First-principles data

Compound & Space group & Case & Functional & Average volume per atom [A^3/atom] & expt. \\
\hline
Ba$_{3}$Nb$_{2}$SnO$_{9}$ & No. 164 & - & DFT (r2SCAN) & 14 & - \\
UNi$_{2}$Ge$_{2}$ & No. 139 & +3% biaxial strain parallel to (100) & DFT-PBEsol & 16 & unstrained UNi2Ge2 (I4/mmm): volume = 15.96 Å³/atom (diffraction) \\